Simulation summary

formula; space group; system; lab value; method; remark; V/N [Å³/atom]
ZrW2HfC4; #12; -; -; PBEsol; -; 11.2
CuOF; #12; -; -; r2SCAN+D3(BJ); doubtful; 11.7
Cs2ZnSi; #63; -; -; PBEsol; -; 36.0
CoPtAl6; #187; -; -; EAM (force field); -; 16.8
C7H9N; #15; 1.5 GPa; C7H9N (C2/c) at ambient pressure: volume = 9.41 Å³/atom (150 K, diffraction); rVV10; -; 7.9
GaAlPSb; #156; -; -; PET-OMAD-S (machine-learned potential); -; 24.4
BiTe2I4; #2; -; -; r2SCAN+D3(BJ); -; 43.1
Mg2Al2Se5; P-3m1; -; -; rev-vdW-DF2; -; 23.4
Ti4NbCo5; P4/mmm; at 12 GPa; -; PBEsol; -; 12.1
AgZnGa2; #63; -; -; HISS; -; 17.9
D022 TaPd3; I4/mmm; -0.5% biaxial strain in the (110) plane; unstrained TaPd3 (I4/mmm): volume = 15.01 Å³/atom (diffraction); r²SCAN; -; 15.2
anti-rutile dititanium nitride; -; -; volume = 12.37 Å³/atom (diffraction); HSE06; -; 12.1
Pt2In3; #164; -3% uniaxial deformation along [0001]; -; PBEsol; -; 19.6
C6H8N10O10; P-1; -0.8% biaxial strain in the (010) plane; unstrained C6H8N10O10 (P-1): volume = 10.11 Å³/atom (173 K, diffraction); HSE06+D3; -; 10.0
orthorhombic bismuth(III) selenide; #62; (001) in-plane biaxial strain of +1.5%; unstrained Bi2Se3 (Pnma): volume = 28.11 Å³/atom (diffraction); r²SCAN; -; 30.3
Cu3HgTe4; #215; -; -; r2SCAN+rVV10; -; 23.8